Computed values

r2SCAN predicts that TiTaV2C4 (space group C2/m) has a volume of 9.8 Å3/atom.
N12 gives Zr3FeSe6 (zirconium iron selenide) (space group R-3) (remark: doubtful) a volume of 19.8 Å3/atom.
r2SCAN predicts that dicalcium ruthenate (space group Cmce) (external pressure of 8 GPa) has a lattice constant a of 12.39 Å, a lattice constant b of 5.191 Å, a c lattice constant of 5.193 Å, a volumetric mass density of 4.876 g cm⁻³, a mean nearest-neighbour distance of 2.042 Å and a d_min(O–first shell) of 1.907 Å.
MACE-MPA-0 (machine-learned potential) gives Mg6SnO8 (magnesium tin oxide) (space group Fm-3m) (under biaxial strain of +0.75% in the (001) plane) a volume of 11.0 Å3/atom.
r2SCAN gives intermetallic CaLaGdCu6 (space group P6_3/mmc) a DOS within ~0.4 eV of E_F of 0.591 states/eV per atom, an electron spin polarization in an energy window around E_F of 4.43 %, a highest Γ-point phonon frequency of the simulation cell of 220.8 cm^-1 and a largest local magnetic moment (spin contribution) of 7.216 μ_B.
r2SCAN gives ZrTiMn2Co2 (space group C2221) (remark: doubtful) a net magnetization of 0.93 Bohr magnetons per atom.
r2SCAN gives HfTa3CN2 (space group Imm2) a DOS within ~0.2 eV of E_F of 0.383 states/eV per atom.
LAK predicts that AgPAsN (space group C2) (C2 order with 50% unlike pairs) (remark: doubtful: it includes the strain energy of another functional's geometry) has a total-energy difference E − E(ordered I212121) of 126.0 meV atom⁻¹.
GAM gives Ti5Se4 (titanium selenide) (space group I4/m) a volume of 18.1 Å3/atom.
LDA (VWN) gives Y2Al3Si2 (yttrium aluminum silicide) (space group C2/m) (under biaxial strain of -3.6% in the (100) plane) a DOS within ~0.2 eV of E_F of 0.299 states/eV per atom.
PBEsol gives CsRbH2 (cesium rubidium hydride) (space group P4/mmm) (under biaxial strain of +2.4% in the (110) plane) a strain energy of 2.419 meV atom⁻¹ and a mean biaxial stress (tension positive) of 0.696 GPa.
SevenNet-0 (machine-learned potential) predicts that Sn3Si (tin silicide) (space group I-42d) has a formation energy per atom of 0.19 eV atom⁻¹.
TM predicts that AlGa3Se3Te (space group P3m1) (external pressure of 2 GPa) has a calculated E_gap of 0.71 eV.
PBEsol predicts that CsCl-type InLa (space group Pm-3m) has a C44 of 40.92 GPa, a ν (Hill average) of 0.329, a polycrystalline longitudinal elastic wave velocity v_l of 3.407 km/s, a transverse elastic wave velocity in the polycrystal of 1.718 km/s and a θ_D from elastic constants of 185.7 K.
r²SCAN+rVV10 gives Ti2MoTe6 (titanium molybdenum telluride) (space group C2/m) an avg. NN distance at the Ti site (8 neighbors) of 2.977 Å.
rev-vdW-DF2 predicts that demicheleite-(Cl) (bismuth thiochloride) has a hole effective mass (harmonic mean over directions) of 0.758 mₑ.
r2SCAN predicts that SrY2Se4 (strontium yttrium selenide) (space group P2/m) has a CBM effective mass of 0.44 mₑ.
PBEsol gives dinickel germanide (space group P-62m) (remark: doubtful) a K_0 of 192 GPa.
WC predicts that intermetallic SrLi2Au2Al2 (space group R-3m) has a DOS within ~0.2 eV of E_F of 0.464 states/eV per atom.
PET-MAD-S 1.6 (machine-learned potential) predicts that intermetallic Y6Ag4AlGa (space group C2/m) (ε_biax = +2.4% in the (010) plane, all other strains zero) has a strain energy of 12.31 meV atom⁻¹ and a mean biaxial stress (tension positive) of 3.315 GPa.
r2SCAN gives intermetallic Pt4NiCd (space group P4/mmm) (remark: doubtful: the run may have ended in a false, metastable or unconverged electronic or spin state) a DOS within ~0.2 eV of E_F of 1.227 states/eV per atom and a largest local magnetic moment (spin contribution) of 0.001 μ_B.
LDA gives CoNi4Si10 (cobalt nickel silicide) (space group C2/m) a DOS within ~0.4 eV of E_F of 0.233 states/eV per atom.
LDA predicts that Au2Pb (space group Fd-3m) has a minimum optical phonon frequency ω_min at the Γ point (imaginary modes negative) of -35.01 cm^-1.
HSEsol predicts that MoMn2Al5 (space group I4/mmm) (-3% uniaxial strain along [100]) (remark: doubtful) has a volume of 14.3 Å3/atom.
WC gives B6NP5 (space group Pmm2) (under biaxial strain of +3% in the (001) plane) a CBM effective mass of 0.44 mₑ.
HSE06+D3 gives strontium dichloride (space group P-3m1) a calculated direct gap E_g,dir of 6.518 eV and a total energy with respect to the P63/mmc structure of -114.3 meV atom⁻¹. In experiments on SrCl2 (Fm-3m), the band gap is 7.5 eV (Cl K and L2).
RPA@PBEsol gives Mn3N (space group P-6m2) (remark: doubtful: it includes the strain energy of another functional's geometry) a formation energy per atom of -0.20 eV atom⁻¹. When Mn3N (phase not stated) is measured, the formation enthalpy is -31.2 kcal/mol (298 K).
r2SCAN gives intermetallic Ti5Co6Cu (space group Immm) (under uniaxial strain of +3% in the [001] direction, other dimensions fixed) a DOS within ~0.4 eV of E_F of 0.898 states/eV per atom, a strain energy of 9.241 meV atom⁻¹ and a uniaxial stress (tension positive) of 7.518 GPa.
GAM predicts that intermetallic IrCu8 (space group I4/mmm) has a volume of 12.8 Å3/atom.
PBEsol predicts that V2RhPt (space group P4/mmm) has a calculated E_gap of 0.00 eV.
r2SCAN gives Mg8Se16Si3Ti (space group Pm) a CBM effective mass of 2.61 mₑ.
revTPSS predicts that Co3AsO8 (space group R-3m) (at 20 GPa) has a net magnetization of 0.17 Bohr magnetons per atom.